Computed values

α-SnS by r2SCAN, of the electrons alone, at long wavelengths → birefringence 0.279, refractive index (RI) 3.530 [lab value: SnS (Pnma): refractive index = 3.6 (single crystal, doped, infrared reflectivity)]